First-principles data

Compound & Symmetry & Case & Functional & Remark & Result & lab value \\
\hline
Na₃I₆Br & C2/m, monoclinic & non-spin-polarized & r2SCAN+rVV10 & - & calculated density 4.12 g/cm³; E_coh per atom 2.26 eV atom⁻¹ & - \\
HfZrI6 & P31m & - & r2SCAN+rVV10 & - & calculated density 5.63 g/cm³; energy relative to competing phases -3 meV per atom; E_coh per atom 3.73 eV atom⁻¹ & - \\
K₅AuAs₂ & P6₃/mmc, hexagonal & - & r2SCAN+rVV10 & - & volume per atom 33 Å^3/atom & volume 34.15 Å³/atom (diffraction) \\
YAl(HF₂)₃F₃ & R3, rhombohedral & - & r²SCAN & - & volume per atom 12 Å^3/atom & - \\
CoFe₂O₂F₄ & P4₂/mnm, tetragonal & - & r²SCAN & the magnetic order is undecided & maximum atomic magnetic moment μ_max 3.82 μ_B; magnetization 0.00 T; energetic preference for ferromagnetism over the lowest-lying alternative ordering -138 meV per magnetic atom & - \\
RbCoMn₂O₄ & I4̄, tetragonal & - & r²SCAN & - & E_f -1.6 eV atom⁻¹ & - \\
KAlS2 & Cmc21 & - & HSEsol & - & calculated E_gap 3.4 eV & - \\
LiGdMg4Cu2 & Immm & - & r²SCAN & - & volume per atom 20 Å^3/atom & - \\
C5H2NBrCl4 & P1 & no spin & r2SCAN+D4 & - & calculated direct gap E_g^dir 3.26 eV & - \\
LuMn₄P₂ & P4₂/mnm, tetragonal & - & r²SCAN & - & volume per atom 14 Å^3/atom & - \\
Ca2CrRuO6 & P21/c & - & a test of r2SCAN's magnetic order (no splitting calculated) & - & average altermagnetic splitting ⟨ΔE⟩ from HSE06 0.000 eV & - \\
La2NiO4 & I4/mmm & - & r2SCAN+U fit to orders, Monte Carlo & - & Néel point from a spin-model fit to magnetic orders 197 K & La2NiO4 (Cmce): Néel temperature 320 K (roughly, in a field of 1 T, by SQUID magnetometry, on a single crystal) \\
Hf₂NbO₅N & Cc, monoclinic & - & HSE06 & - & volume per atom 11 Å^3/atom & - \\
Cs₄Mn₃F₁₃ & P4/mmm, tetragonal & - & r²SCAN & - & calculated density 4.44 g/cm³; energy relative to competing phases 52 meV per atom; E_coh per atom 4.16 eV atom⁻¹; DOS at E_F 0.09 per eV per atom & - \\
DyPt₂AlSi & P4/nmm, tetragonal & - & PBE & - & volume per atom 18 Å^3/atom & - \\
cubic perovskite thallium manganese chloride & Pm3̄m, cubic & - & r2SCAN+U+rVV10 & - & lowest optical phonon frequency at Γ 27 1/cm; highest zone-centre vibrational wavenumber excluding the longitudinal-optical (LO) shift 271 1/cm & - \\